Calculations on Mn on the Cu site (MnCu) in stannite Cu2HgGeS4 (substitution level 1/8) with r2SCAN (remark: doubtful: the moment doesn't fit the electron count, so bands are partly filled on this k-mesh) yield a net μ_spin per cell of 4.531 μ_B and a largest atomic spin magnetic moment of 4.274 μ_B.
With HSE12s, we obtain for rhombohedral B1 K1 S2(11-20) (R-3c) (7.8 Å thick) a CBM depth below vacuum of 0.88 eV.
With r2SCAN, we obtain for hexagonal Ca3 In2 Mg3 (P-62m) an average DOS within approximately ±0.4 eV of the Fermi level of 0.581 states/eV per atom.
With PBEsol, we obtain for Ti16Al15Ge (I4/mmm) an average DOS within approximately ±0.4 eV of the Fermi level of 0.857 states/eV per atom.
Calculations on I on the Te site (ITe) in chalcopyrite AgInTe2 (substitution level 1/16) with r2SCAN yield a theoretical widest DOS gap near the Fermi level EF of 0.485 eV and a theoretical highest occupied to lowest unoccupied eigenvalue gap of 0.000 eV. As measured, undoped AgInTe2 (I-42d) has a band gap of 1.04 eV.
With HSE06, we obtain for Zr on the In site (ZrIn) in thortveitite-type In2Si2O7 (substitution level 1/8) a substitution energy E_sub of -3.27 eV.
With PET-OMat-S (machine-learned potential), we obtain for Al on the Ge site (AlGe) in FeB-type ZrGe (substitution level 1/16) a substitution energy E_sub of 0.31 eV.
Calculations on trigonal La1 Mg1 Ni2 P2 (P-3m1) with r2SCAN yield a unit-cell parameter a of 3.974 Å, a lattice constant c of 7.024 Å, a density of 5.922 g/cm³, a mean nearest-neighbour (NN) spacing of 2.482 Å and a smallest interatomic separation of 2.312 Å.
Calculations on a (110)-oriented film of I3 In1 Mn1 (slab thickness of about 8 Å, indexed in the ordered cell, I atoms nearest the surface replaced with Cl) with PBEsol (remark: doubtful: the result may have an error that comes from the set-up or the analysis) yield a largest atomic spin magnetic moment of 4.126 μ_B.
Calculations on Ni on the Co site (NiCo) (next to 2 Cu and 6 Sn) in trigonal Au1 Co2 Cu3 Sn6 (P312) (substitution level 1/6) with PBEsol yield a unit-cell parameter a of 7.046 Å, a lattice constant c of 5.107 Å, an avg. dopant–NN distance (8 neighbors) of 2.577 Å and a ΔV/V (per-atom volumes) of 0.183 %.
With PBEsol, we obtain for rhombohedral Al1 Ga1 In1 O6 Sc1 (R3) (remark: doubtful) a harmonic mean of the directional hole effective masses of 2.021 m_0.
With r2SCAN, we obtain for Ti on the vanadium site (Ti_V) (5-fold site) in triclinic Ba2 O7 V2 (P-1) (substitution level 1/8) (remark: doubtful: the cell isn't fully relaxed) a net μ_spin per cell of 1 μ_B and a largest atomic spin magnetic moment of 0.697 μ_B.
With SevenNet-l3i5 (machine-learned potential), we obtain for Ga on the Rh site (GaRh) in cubic Cr1 Rh3 (Pm-3m) (substitution level 1/24) a substitution energy E_sub of -0.80 eV.
With PBEsol+D4, we obtain for rocksalt NpS a net spin moment of 1.87 μB/atom.
With r2SCAN, we obtain for a neutral C vacancy in Nb2V2CN3 (P3m1) (32-atom cell) a mean radial displacement of the defect's first coordination shell (positive outward) of 0.031 Å and a maximum host-atom displacement Δr_max of 0.108 Å.
With PBEsol+DMFT, we obtain for VPd5 (Cmmm) a maximum long-time d-shell magnetic moment in the paramagnetic phase of 1.123 μ_B, a largest instantaneous d-electron local moment of 2.173 μ_B and an effective mass enhancement of 1.696.
With HLE16, we obtain for monoclinic Ge2 Lu2 O7(110) (C2/m) (10.7 Å thick) a CBM depth below vacuum of 3.45 eV.
With r2SCAN, we obtain for a (001)-oriented film of N3 Sc2 Zr1 (film thickness ~10 Å, {110}-oriented with respect to the parent cubic axes, Al in place of the outermost Sc) an electron work function of 4.48 eV.
Calculations on a (0001)-oriented film of Co2 Si3 (thickness ~9 Å, Ge replacing the outermost Si atoms) with TM yield an average DOS within approximately ±0.2 eV of the Fermi level of 0.710 states/eV per atom.
With PBEsol, we obtain for orthorhombic N1 Nb3 (Pnma) an average DOS within approximately ±0.4 eV of the Fermi level of 0.531 states/eV per atom.
With PBEsol, we obtain for cubic Al4 Co3 Pt1 (Im-3m) a net spin moment of 0.16 μB/atom.
Calculations on tetragonal Ba3 Cl1 In1 Se4 (I4/mcm) with HSE06 yield a theoretical widest DOS gap near the Fermi level EF of 3.339 eV and a theoretical highest occupied to lowest unoccupied eigenvalue gap of 3.339 eV.
With HSE06, we obtain for monoclinic As9 Ga3 La6 Pt2 Rh10 (C2) (two solute atoms near each other) (remark: doubtful: it includes the strain energy of another functional's geometry) a pair binding energy (negative = bound) of -0.408 eV.
With HSE06, we obtain for a neutral Ge monovacancy (VGe) (site 2 of 5) in monoclinic Ge5 Si7 (Pm) (cell size N_atoms = 24) a theoretical highest occupied to lowest unoccupied eigenvalue gap of 0.000 eV.